DFT-r2SCAN run on Mg₈Ir₇VF₄₈ (magnesium iridium vanadium fluoride) (R3̄, rhombohedral) (remark: the magnetic order is undecided) finished: maximum local magnetic moment = 0.78 μB, μ_0M_s = 0.06 T
DFT-r2SCAN run on Ti-Ir-Ga compound Ti₂IrGa₃ (P6₃/mmc, hexagonal) finished: maximum local magnetic moment = 0.49 μB, μ_0M_s = 0.00 T, unsigned degree of spin polarisation at EF = 0.00 %, E(lowest non-FM order) − E(FM) = -32 meV per magnetic atom
DFT-r2SCAN run on Pr₇CrNb₈O₃₂ (praseodymium chromium niobium oxide) (C2, monoclinic) (remark: 4f moments left out; the magnetic order is undecided) finished: maximum local magnetic moment = 2.37 μB, μ_0M_s = 0.05 T
DFT-r2SCAN run on Co-Ru compound CoRu₇ (P6̄m2, hexagonal) finished: maximum local magnetic moment = 1.44 μB, μ_0M_s = 0.00 T, unsigned degree of spin polarisation at EF = 0.00 %, E(lowest non-FM order) − E(FM) = -39 meV per magnetic atom
DFT-r2SCAN run on Gd-Os-Ag compound Gd₂OsAg (Fm3̄m, cubic) finished: maximum local magnetic moment = 7.15 μB, μ_0M_s = 1.93 T, unsigned degree of spin polarisation at EF = 20 %, E(lowest non-FM order) − E(FM) = 21 meV per magnetic atom
r2SCAN+rVV10 run on FeZrF₆ (iron zirconium fluoride) (R3̄, rhombohedral) finished: maximum local magnetic moment = 3.44 μB, μ_0M_s = 0.00 T, E(lowest non-FM order) − E(FM) = -1 meV per magnetic atom
r2SCAN+U run on UTa₂O₇ (uranium tantalum oxide) (Imma, orthorhombic) finished: maximum local magnetic moment = 1.61 μB, μ_0M_s = 0.00 T, E(lowest non-FM order) − E(FM) = -8 meV per magnetic atom
r2SCAN+U run on Cu₂₃MgO₂₄ (copper magnesium oxide) (P1̄, triclinic) finished: maximum local magnetic moment = 0.65 μB, μ_0M_s = 0.00 T, E(lowest non-FM order) − E(FM) = -49 meV per magnetic atom
r2SCAN+U run on GdCuW₂O₈ (gadolinium copper tungsten oxide) (P1̄, triclinic) (remark: the magnetic order is undecided) finished: maximum local magnetic moment = 6.86 μB, μ_0M_s = 0.54 T, E(lowest non-FM order) − E(FM) = 0.0 meV per magnetic atom
r2SCAN+U run on Co36O37 (P3m1) finished: maximum local magnetic moment = 2.53 μB, μ_0M_s = 1.42 T
r2SCAN+U run on La₁₈Ni₁₂O₄₁ (lanthanum nickel oxide) (Cm, monoclinic) finished: maximum local magnetic moment = 1.62 μB, μ_0M_s = 0.00 T, E(lowest non-FM order) − E(FM) = -18 meV per magnetic atom
DFT-r2SCAN run on Zr-Mn-Ir compound ZrMnIr (Imma, orthorhombic) finished: maximum local magnetic moment = 3.18 μB, μ_0M_s = 0.00 T, unsigned degree of spin polarisation at EF = 0.00 %, E(lowest non-FM order) − E(FM) = -75 meV per magnetic atom
r2SCAN+U run on Li₂Mn₂O₃ (lithium manganese oxide) (R3̄m, rhombohedral) finished: maximum local magnetic moment = 4.26 μB, μ_0M_s = 0.00 T, E(lowest non-FM order) − E(FM) = -43 meV per magnetic atom
HSEsol run on V₁₅NiSi₈O₅₆ (R3, rhombohedral) (remark: the magnetic order is undecided) finished: maximum local magnetic moment = 2.04 μB, μ_0M_s = 0.05 T
DFT-r2SCAN run on VW₂B₄ (vanadium tungsten boride) (Immm, orthorhombic) finished: maximum local magnetic moment = 0.46 μB, μ_0M_s = 0.00 T, unsigned degree of spin polarisation at EF = 0.00 %, E(lowest non-FM order) − E(FM) = -9 meV per magnetic atom
DFT-r2SCAN run on Co4Ta2O9 (P-3c1) finished: maximum local magnetic moment = 2.55 μB, μ_0M_s = 0.00 T, E(lowest non-FM order) − E(FM) = -1 meV per magnetic atom; vs expt.: ordered moment 2.04 μB (single crystal, for Co, single-crystal neutron diffraction at 15 K)